CdHgSTe [P3m1, #156] by PBE (remark: without LO-TO splitting) => highest phonon wavenumber at q = 0 (without LO–TO splitting) 239 cm-1
TaSiC$_2$ [P3m1, #156] by PBEsol (remark: without LO-TO splitting) => highest phonon wavenumber at q = 0 (without LO–TO splitting) 731 cm-1
wurtzite CuCl, (0001) biaxial strain, ε = +3% by GFN1-xTB (tight binding) (remark: without LO-TO splitting) => highest phonon wavenumber at q = 0 (without LO–TO splitting) 247 cm-1 [experiment: unstrained CuCl (F-43m): highest zone-centre phonon = 173 cm⁻¹ (single crystal, 80 K, Raman)]
BaPb3Al2Bi2O12 [I4mm] by PBEsol (remark: without LO-TO splitting) => highest phonon wavenumber at q = 0 (without LO–TO splitting) 738 cm-1